{"formula": "body-centered cubic Au(110) surface", "case": "9.3 Å thick layer", "xc": "GGA-PBE", "average nearest-neighbor distance [angstrom]": 2.851, "film thickness t from the outermost nuclear positions [angstrom]": 6.997, "shortest interatomic contact [angstrom]": 2.840}
{"formula": "ZrGa2-type TiAl2(100) surface", "case": "7.8 Å thick layer", "xc": "r²SCAN+D3(BJ)-ATM", "computed band gap Eg [eV]": 0.00}
{"formula": "anticotunnite Na2S(010) surface", "case": "8.6 Å thick layer", "xc": "GGA-PBEsol", "remark": "doubtful: it includes the strain energy of another functional's geometry", "surface energy per unit area [J/m²]": 0.42}
{"formula": "PbCdSSe(11-20) surface", "sg": "No. 160", "case": "8.3 Å thick layer", "xc": "GGA-PBEsol", "computed band gap Eg [eV]": 1.67}
{"formula": "rock-salt ZnTe", "sg": "No. 225", "xc": "r2SCAN meta-GGA", "V/N [A^3/atom]": 23.5, "observed": "ZnTe (F-43m): volume 28.22 Å³/atom (diffraction)"}
{"formula": "WMo(110) surface", "sg": "No. 123", "case": "6.7 Å thick layer", "xc": "GGA-PBE", "DOS near EF (about ±0.2 eV) [states/eV per atom]": 1.039}
{"formula": "rock-salt CaS", "sg": "Fm-3m", "case": "(001) surface, 14.1 Å film", "xc": "HSE06 hybrid DFT", "ionization potential [eV]": 5.44}
{"formula": "CrB-type ZrSi(110) surface", "case": "10.5 Å thick layer", "xc": "GGA-PBEsol", "work function φ [eV]": 2.80}
{"formula": "ThPt2", "sg": "No. 227", "case": "neutral V_Th center, Pt-rich limit, 24-atom supercell", "xc": "r2SCAN meta-GGA", "defect formation energy [eV]": -3.52}
{"formula": "In4GaSb4As", "sg": "Imm2", "xc": "SevenNet-0 (machine-learned potential)", "formation energy [eV/atom]": -0.13}
{"formula": "Hg3Bi2S2Cl8", "sg": "No. 12", "xc": "DFT-LDA", "computed band gap Eg [eV]": 2.74, "observed": "optical gap 3.26 eV (at an unstated temperature, by optical measurement)"}
{"formula": "MgZn3O4(010) surface", "sg": "No. 38", "case": "11.7 Å thick layer", "xc": "GGA-PBEsol", "remark": "doubtful: the cell's symmetry or starting geometry may have kept it from a lower structure", "ionization potential [eV]": 5.96}
{"formula": "ellisite (Tl3AsS3)", "xc": "HSE06@PBE", "computed band gap Eg [eV]": 1.61}
{"formula": "InGaPAs", "sg": "No. 160", "case": "S_P center, 1/7 substitution", "xc": "GGA-PBE", "remark": "doubtful", "substitution energy E_sub [eV]": 0.07}
{"formula": "WAu3", "sg": "Fm-3m", "xc": "TPSS", "remark": "doubtful", "DOS near EF (about ±0.4 eV) [states/eV per atom]": 0.864}
{"formula": "Mg2SnSiN4(100) surface", "sg": "No. 82", "case": "11.8 Å thick layer", "xc": "GGA-PBEsol", "CBM depth below vacuum [eV]": 5.08}
{"formula": "Lu2Pd2Pb(100) surface", "sg": "No. 127", "case": "3.8 Å thick layer", "xc": "r2SCAN meta-GGA", "DOS near EF (about ±0.2 eV) [states/eV per atom]": 0.601}
{"formula": "rhombohedral perovskite BiAlO3", "xc": "GGA-PBEsol", "computed Eg (direct) [eV]": 2.924}
{"formula": "HfZrN2(100) surface", "sg": "No. 59", "case": "6.3 Å thick layer", "xc": "r2SCAN meta-GGA", "remark": "doubtful: it includes the strain energy of another functional's geometry", "surface energy per unit area [J/m²]": 2.62}
{"formula": "In3TeSeS", "sg": "No. 8", "case": "two-dimensional (2D) nanosheet, 3-layer slab", "xc": "PBE+D3(BJ)", "average nearest-neighbor distance [angstrom]": 2.645, "geometric thickness (center to center of the outermost atoms) [angstrom]": 22.94, "mean interlayer spacing ⟨d⟩ [angstrom]": 8.522}
{"formula": "Ba2F2BrCl", "sg": "No. 99", "case": "Se_Cl center, 1/4 substitution", "xc": "PBE+D3(BJ)", "total spin moment per cell [Bohr magnetons]": 1, "maximum local spin moment [Bohr magnetons]": 0.804}
{"formula": "K2As2SnS6", "sg": "No. 147", "case": "neutral V_K center, supercell size: 33 atoms", "xc": "DFT-LDA", "remark": "doubtful", "total spin moment per cell [Bohr magnetons]": 0.002, "maximum local spin moment [Bohr magnetons]": 0.000}
{"formula": "MoSeTe", "sg": "No. 164", "case": "neutral F_i center, 24-atom supercell, referenced to the pure elements", "xc": "DFT-LDA", "remark": "doubtful: it includes the strain energy of another functional's geometry", "defect formation energy [eV]": -1.12}
{"formula": "Ti2SiGe(010) surface", "sg": "No. 12", "case": "5.5 Å thick layer", "xc": "r2SCAN meta-GGA", "work function φ [eV]": 4.14}